Computed values

Se_Br in Cs₂TlTiBr₆ [No. 139] (1 of 18 replaced) was studied in PBE0 (remark: doubtful), where its calculated max. energy gap near EF equals 3.087 eV.
Within PBEsol, neutral V_In (next to 1 S and 3 Te) in In₂Ga₂STe₅ [No. 8] (supercell of 30 atoms) is found to have a near-Fermi-level density of states (DOS, window half-width ≈ 0.4 eV) of 0.212 states/eV per atom.
SrZnO₂ [No. 166] was studied in HSE06, where its calculated direct gap Eg,dir equals 4.418 eV. In the lab, SrZnO2 (Pnma) shows a band gap of 3.95 eV (nanostructure, optical absorption edge).
Within HSE06+D3, a sheet of CdClI [P21/m] (3 layers) is found to have a mean nearest-neighbour distance of 2.743 Å, a thickness d from the bottommost to the topmost atom of 17.45 Å and an average spacing between neighboring layers of 6.928 Å.
Cd_Mg (20-fold site) in MgNi₃ [No. 12] (1 of 9 replaced) was studied in r2SCAN, where its near-Fermi-level density of states (DOS, window half-width ≈ 0.4 eV) equals 0.938 states/eV per atom, its DOS spin polarization near EF equals -49.60 %, its total spin moment per cell equals 12.13 μB and its largest atomic spin magnetic moment equals 0.537 μB.
Sc₆Ru₅Co [No. 71] was studied in PBEsol, where its lowest optical phonon frequency at Γ (imaginary shown as negative) equals 119.0 1/cm.
MgRu₂Sn₂ [No. 127] was studied in PBEsol, where its ΔEf equals -0.2 eV/atom.
UCoGe [No. 62] was studied in MACE-MPA-0 (machine-learned potential), where its ΔEf equals -0.4 eV/atom.